DFT results

1. CaGeO3 wollastonite (space group P-1): HSE06, on the structure from r2SCANh, of the electrons alone, at long wavelengths refractive index in HSE06 1.679, birefringence in HSE06 0.025
2. calcite-type FeBO3: HSE06, on the structure from r2SCAN+U, of the electrons alone, at long wavelengths refractive index in HSE06 2.103, birefringence in HSE06 0.069; vs measured: refractive index = 2.1 (calcite type, single crystal, at 525 nm)
3. Li2TiF6 (space group P4_2/mnm): HSE06, on the structure from r2SCAN0, of the electrons alone, at long wavelengths refractive index in HSE06 1.509, birefringence in HSE06 0.020
4. YSc3O6 (space group Ia-3): HSE06, on the structure from r2SCANh, of the electrons alone, at long wavelengths refractive index in HSE06 1.963, birefringence in HSE06 0.000
5. cubic Sc2O3: HSE06, on the structure from r2SCAN, of the electrons alone, at long wavelengths refractive index in HSE06 1.978, birefringence in HSE06 0.000; vs measured: refractive index = 1.9943 (single crystal, at 589.3 nm, small-prism refractometry)
6. CaTiO3 (space group R-3c): HSE06, on the structure from B3LYP, of the electrons alone, at long wavelengths refractive index in HSE06 2.246, birefringence in HSE06 0.017; vs measured: CaTiO3 (Pnma): refractive index = 2.35 (average over directions); CaTiO3 (perovskite, Pnma): size of the birefringence = 0.017 (at 589 nm)
7. Y2BeO4 (space group Pnma): HSE06, on the structure from r2SCAN, of the electrons alone, at long wavelengths refractive index in HSE06 1.832, birefringence in HSE06 0.027
8. Sc3O4Br (space group Cmcm): HSE06, on the structure from r2SCAN, of the electrons alone, at long wavelengths refractive index in HSE06 2.028, birefringence in HSE06 0.028
9. BaSr3Ti4O12 (space group I4mm): HSE06, on the structure from r2SCANh, of the electrons alone, at long wavelengths refractive index in HSE06 2.231, birefringence in HSE06 0.047
10. MgFeGaO4 (space group P4_122): HSE06, on the structure from r2SCAN+U, of the electrons alone, at long wavelengths refractive index in HSE06 1.996, birefringence in HSE06 0.010
11. In3GaO6 (space group R-3): HSE06, on the structure from r2SCAN, of the electrons alone, at long wavelengths refractive index in HSE06 1.994, birefringence in HSE06 0.028
12. Mg2CoNb2O8 (space group C2/c): HSE06, on the structure from r2SCAN+U, of the electrons alone, at long wavelengths refractive index in HSE06 2.035, birefringence in HSE06 0.079